- MgYAuGa [F-43m], +1% uniaxial strain along [110]: DFT-HSE06 (remark: without LO-TO splitting) top optical phonon 212 cm⁻¹
- Ag2Zr2Zn [I4/mmm]: PET-MAD-S 1.6 (machine-learned potential) lowest optical phonon at the zone centre (negative if imaginary) 77.98 cm⁻¹
- rhombohedral aluminium monoxycarbide (Al2CO) [R-3m]: DFT-PBEsol mean electron mass 0.28 electron masses
- half-Heusler BiCoZr, -1% uniaxial strain along [110]: DSH+SOC computed smallest direct gap 1.435 eV
- NbCr2Si [Ama2]: MS-PBEl density of states within about 0.2 eV of the Fermi level 0.652 states/eV per atom
- tetragonal LaOsSi3 [I4mm], -2% biaxial strain in the (001) plane: DFT-HSE06 computed band gap 0.00 eV
- orthorhombic Cu2Y3 [Cmmm]: r²SCAN+SOC volume 24.2 Å³ per atom
- monoclinic AgCuGa2STe3 [Cm], +3% biaxial strain in the (001) plane: DFT-r2SCAN lattice constant a 8.705 Å, lattice constant b 8.522 Å, lattice constant c 7.228 Å, density 5.574 g/cm³, mean distance to the nearest neighbour 2.451 Å, shortest distance from Cu to its first shell of neighbours 2.278 Å
- cubic PPd2 [Fm-3m]: DFT (LDA) density of states within about 0.2 eV of the Fermi level 0.663 states/eV per atom, mean Fermi velocity 5.805 10⁵ m/s
- Sb3AlNAs3 [Cm], on the lattice of In3AlNAs3: DFT-PBEsol mean distance to the nearest neighbour 2.385 Å, mean distance from the Sb site to its first shell of neighbours 2.639 Å
- tetragonal Bi2MgO6 [P42/mnm], -0.5% biaxial strain in the (001) plane: r²SCAN+SOC volume 12.6 Å³ per atom
- tetragonal CrCs2F5 [P4/mmm]: DFT-HSE06 highest zone-centre vibration of the computed cell 562.0 cm⁻¹, largest spin moment on one atom 2.566 μB
- ZnGaAlS2O2 [C2], +2% biaxial strain in the (001) plane, other dimensions held: DFT-r2SCAN energy relative to the unstrained cell 7.730 meV/atom, mean in-plane stress, positive in tension 3.574 GPa
- rhombohedral C2Cs2MgO6 [R-3m]: PET-OMAD-S+D3(BJ) (machine-learned potential) (remark: doubtful: it relaxed to a cell whose proportions differ from the given one's by over 8%) volume 14.3 Å³ per atom
- tetragonal Ba3O7Sc2 [I4/mmm]: MACE-MPA-0 (machine-learned potential) (remark: without LO-TO splitting) top optical phonon 434 cm⁻¹
- ZnSnSSe [R-3m]: PET-MAD-S 1.6 (machine-learned potential) volume 21.3 Å³ per atom
- tetragonal AsPt5Zr [P4/mmm]: DFT-PBEsol density of states within about 0.2 eV of the Fermi level 0.389 states/eV per atom, shear modulus (Hill average) 54.62 GPa, Young's modulus (Hill average) 151.0 GPa, elastic constant C11 281.4 GPa, elastic constant C12 200.6 GPa, elastic constant C13 174.5 GPa
- trigonal ordered PtS0.6SeTe0.4 [P3m1], -3% biaxial strain in the (0001) plane, other dimensions held: HSE06+D3(BJ) (remark: doubtful: it relaxed to a cell whose proportions differ from the given one's by over 8%) computed band gap 0.00 eV
- rhombohedral C4Ge3Ti [R3m]: DFT-PBEsol volume 12.2 Å³ per atom
- tetragonal BaN2SrZn [I4mm]: PET-OMat-S (machine-learned potential) lowest optical phonon at the zone centre (negative if imaginary) 74.50 cm⁻¹
- wurtzite CdS [P63mc], +1.5% biaxial strain in the (11-20) plane: DFT (LDA) energy relative to the unstrained cell 2.866 meV/atom, mean in-plane stress, positive in tension 1.292 GPa
- tetragonal cadmium carbodiimide (CdCN2) [I-42d]: DFT-PBEsol lowest optical phonon at the zone centre (negative if imaginary) 29.15 cm⁻¹, mean electronic relative permittivity 3.508, long-wavelength refractive index (mean over directions) 1.873, birefringence (extraordinary less ordinary index) 0.414
- orthorhombic LaZn [Imma]: LAK (remark: doubtful: it includes the strain energy of another functional's geometry) energy of formation -0.28 eV per atom [expt.: LaZn (Pm-3m): formation enthalpy = -60 kJ/mol (give or take 0.053, at 298 K, by solution calorimetry in tin)]
- rhombohedral RbS2Y [R3m]: rSCAN (remark: doubtful: it includes the strain energy of another functional's geometry) energy of formation -2.14 eV per atom